First-principles data

Within PBEsol+DMFT, Re₂NiSn₃ (space group #65) is found to have a largest paramagnetic-state d-shell local moment at long times of 0.057 μB, a largest instantaneous d-shell magnetic moment of 0.983 μB and a quasiparticle mass renormalisation of 1.060.
Within PBEsol+SOC, magnetite (Fe₃O₄) is found to have a magnetization M of 1.83 μB/atom. Measurements on it find a saturation moment per atom of 0.586 μB (magnetite, 0 K).
LiScRhSb (space group F-43m) was studied in MS2, where its electron effective mass equals 0.48 mₑ.
NiGe (space group Pmmn) was studied in LDA, where its D(E) averaged from about 0.2 eV below to about 0.2 eV above E_F equals 0.307 states/eV per atom and its average electron speed at the Fermi level equals 6.038 10⁵ m/s.
Within GGA-PBEsol, ordered Mg₀.₂₅Cd₀.₇₅Te (space group #156) (+1% [11̄00] uniaxial strain) is found to have a cell volume per atom of 34.1 Å³/atom.
Within PET-MAD-S 1.6 (machine-learned potential), BaAu₂P₄ (space group #70) (ε_biax = -1% in the (010) plane) is found to have a cell volume per atom of 23.2 Å³/atom. As measured, unstrained BaAu2P4 (Fddd) has a volume of 22.54 Å³/atom (293 K, diffraction).
Within GGA-PBEsol, CoSi (space group C2/m) is found to have a formation energy from the elements of -0.64 eV per atom. In the lab, CoSi (P213) shows a formation enthalpy of -100 kJ/mol (298 K).
RuAl₅ (space group #164) was studied in OFR2, where its cell volume per atom equals 15.3 Å³/atom.
Na₂Li₂CaP₂ (space group #166) was studied in r2SCAN+D4, where its one-third of the trace of the high-frequency dielectric tensor equals 6.516 and its directionally averaged long-wavelength refractive index equals 2.553.
MoB₃ (space group #166) (ε_biax = +2.4% in the (0001) plane) was studied in CHGNet 0.3.0 (machine-learned potential), where its strain energy per atom equals 10.76 meV atom⁻¹ and its mean in-plane stress (negative in compression) equals 7.592 GPa.
Ba4Hf3ZrO12 (space group P4/mmm) was studied in HSE, where its theoretical bandgap equals 4.85 eV.
YLu₂F₃Br₆ (space group #12) (+1% [001] uniaxial strain) was studied in r2SCAN+D3(BJ), where its longest center-to-vertex distance in the F coordination polyhedron equals 2.155 angstrom and its mean strain normal to the load axis equals -0.400 %.